formula	space group	case	theory	remark	result	experiment
Al1 Ga2 In1 O6	R3	-3% strain applied along the [0001] axis	HSE06@PBE	-	theoretical band gap 4.4 eV	-
As1 In2 P1	P-4m2	+3% strain applied along the [100] axis	PBE+D3(BJ)	-	energy relative to the unstrained cell 5.443 meV/atom; uniaxial stress, positive in tension 2.130 GPa	-
Co2 Ir1 Si4 Ti1	Pm	under 4 GPa	GGA-PBEsol	-	density of states within about 0.2 eV of the Fermi level 0.692 states/eV per atom	-
Ag5 Au1 In2	C222	+0.8% strain applied along the [010] axis	GGA-PBEsol	-	uniaxial stress, positive in tension 0.461 GPa	-
TlGeI3	Pm-3m	-	PET-OMat-S (machine-learned potential)	-	bulk modulus 21 GPa	-
C5 Ge1 Pb4	R3m	-	rev-vdW-DF2	-	theoretical band gap 0.0 eV	-
GaAl3O6	R-3	+1% biaxial strain in the (0001) plane	GGA-PBEsol	-	theoretical band gap 4.5 eV	GaAl3O6 (alloy, R-3c): band gap = 7.88 eV (film, XPS energy-loss onset)
Ga2 Se1 Te1	P-6m2	-	PBE+D3(BJ)	-	volume 27 Å³/atom	-
Cl1 Li1	Fm-3m	at the lattice parameters of LiBr	GGA-PBEsol	without LO-TO splitting	top optical phonon 30 cm-1	Cl1 Li1 (Fm-3m): highest zone-centre phonon = 201 cm⁻¹ (film, far-infrared transmission)
NaY2FeO6	R-3	+1.5% uniaxial strain along [0001]	mBJ	-	hole mass (harmonic mean over directions) 1.219 m_e; largest spin moment on one atom 2.481 μB	-
Ge2 Sc2 Te5	P-3m1	-	r2SCAN+rVV10	-	hole mass (harmonic mean over directions) 0.617 m_e	-
LiYMnO4	Pnma	-	r²SCAN	-	largest spin moment on one atom 2.670 μB	-
K1 Nd1 Te2	R-3m	-	MACE-MPA-0 (machine-learned potential)	-	energy of formation -1.4 eV/atom	-
alpha-WB	I4₁/amd	uniaxial ε_[001] = -4.5%, ε_⊥ = 0	GGA-PBEsol	-	theoretical band gap 0.0 eV	unstrained WB (I41/amd): band gap = 0 eV (a metal, no gap)
α-B₂O₃	-	-	HSE06@PBE	-	theoretical smallest direct gap 8.797 eV	-
Be2 Si1	Fm-3m	-	RPBE+D3	-	volume 12 Å³/atom	-
S3 Se1 W2	P-3m1	P-3m1 ordered phase, 5% dissimilar pairs	PBE+D3(BJ)	-	theoretical smallest direct gap 1.690 eV	-
Ge1 Hf5 N8	Pm	-	GGA-PBE	-	static permittivity 15	-
Sc2InGa3N6	Cm	-	GGA-PBE	-	energy of formation -0.5 eV/atom	-
BiSbTe3	-	sheet, -3% biaxial strain in its plane	PBE+D3(BJ)	-	electron affinity 3.7 eV	-
Ba3 Se1 Te2	P-6m2	at the lattice parameters of Pb₃SeTe₂	LDA	-	theoretical smallest direct gap 1.505 eV	-
O1 Sn1	-	two-dimensional crystal	RPBE	-	ionization energy 4.8 eV	-
Co3 Ir1 Si4	R3	-	GFN1-xTB (tight binding)	-	lowest optical phonon at the zone centre (negative if imaginary) 124.6 cm⁻¹	-
ZrTiN2	P4/mmm	-	GGA-PBEsol	-	energy of formation -1.9 eV/atom	-
Sn2Ge2SSe2Te	Pm	at 1.5 GPa	HSE06@PBE	doubtful: the step to a band edge, which was taken from another method's bands, may not hold here	theoretical smallest direct gap 0.661 eV	-
O6 Pb2 Sn1 Zr1	Amm2	-	GGA-PBEsol	-	volume 14 Å³/atom	-
C3 Ge3 Si4 Zr2	P3m1	-	rev-vdW-DF2	-	density of states within about 0.4 eV of the Fermi level 0.306 states/eV per atom	-
Nb1 Ni1 Si4	Amm2	under 4 GPa	WC	-	density of states within about 0.2 eV of the Fermi level 0.521 states/eV per atom	-
C1 Cr1 Mo1 N1	R3m	-	GGA-PBE	-	volume 10 Å³/atom	-
Hf1 O2 S2 Sn1	Cmmm	under 16 GPa	PET-OMat-S (machine-learned potential)	-	volume 15 Å³/atom	-
Fe2Co3Pt3	P-4m2	-	GGA-PBE	doubtful: it includes the strain energy of another functional's geometry	energy of formation -0.1 eV/atom	-
As1 In3 P1 Sb1	Cm	(001) plane strained biaxially by -3.6%	MACE-MPA-0 (machine-learned potential)	-	volume 30 Å³/atom	-